Calculated properties

Q: What does DFT (r2SCAN) give for Fr₂CdTe₂ (Ibam, orthorhombic)?
A: The calculated lowest direct bandgap is 2.151 eV.

Task: estimate the TPSSh result for AlBAs₂ (P-4m2, tetragonal) (uniaxial strain ∥ [001]: -1.6%).
Answer: calculated lowest direct bandgap 1.274 eV

Task: estimate the DD-r2SCANH result for tetragonal silicon disulfide (I-42d, tetragonal).
Answer: calculated lowest direct bandgap 4.864 eV

Task: estimate the r2SCAN50+SOC result for MgCd₃SeTe₃ (P3m1, trigonal).
Answer: calculated lowest direct bandgap 3.346 eV

Task: estimate the hybrid DFT (HSE06) result for Ba₄N₂HCl (R-3m, rhombohedral) (lattice parameters set to Sr₄N₂HCl values).
Answer: calculated lowest direct bandgap 1.465 eV

Q: What does LC-ωPBE give for In₂Ga₃As₄Sb (Cm, monoclinic)?
A: The calculated lowest direct bandgap is 5.336 eV.

Task: estimate the DD-r2SCANH result for SnZrCl₆ (R-3, rhombohedral) (+1.6% [0001] uniaxial strain, lateral dimensions fixed).
Answer: calculated lowest direct bandgap 4.278 eV

When unstrained InGaZnO4 (R-3m) is measured, the band gap is 3.27 eV (powder, optical gap).
Task: estimate the hybrid DFT (HSE06) result for IGZO (InGaZnO₄) (R3m, rhombohedral) (+2% equibiaxial strain in (0001)).
Answer: calculated lowest direct bandgap 2.928 eV

Task: estimate the GLLB-SC result for cubic perovskite CaSnO3 (Pm-3m).
Answer: calculated lowest direct bandgap 4.925 eV

Task: estimate the DFT (r2SCAN) result for Ba₃Sc₄O₉ (R-3m, rhombohedral) (lattice parameters set to Ba₃Lu₄O₉ values).
Answer: calculated lowest direct bandgap 3.817 eV

Task: estimate the DFT-PBEsol result for Rb₂TaSBr₅ (I4mm, tetragonal) (lattice parameters set to Cs₂TaSBr₅ values).
Answer: calculated lowest direct bandgap 1.718 eV

Q: What does B3LYP give for Sn₂P₂Te₅ (P-3m1, trigonal) (remark: doubtful)?
A: The calculated lowest direct bandgap is 0.558 eV.

Q: What does vdW-DF-cx+U give for Sc₂MgO₄ (R3m, rhombohedral)?
A: The calculated lowest direct bandgap is 3.333 eV.

Task: estimate the DFT-PBEsol result for TiSi₂C₃ (I-4m2, tetragonal) (uniaxial strain ∥ [001]: -0.75%).
Answer: calculated lowest direct bandgap 0.748 eV

Task: estimate the HLE16 result for beryllium sulfide (BeS) (F-43m, cubic) (lattice parameters set to BeSe values).
Answer: calculated lowest direct bandgap 5.395 eV

Task: estimate the r2SCAN50+SOC result for Cs2HgGeSe4 (I-42m) (-3.6% uniaxial strain along [110], other dimensions held).
Answer: calculated lowest direct bandgap 4.697 eV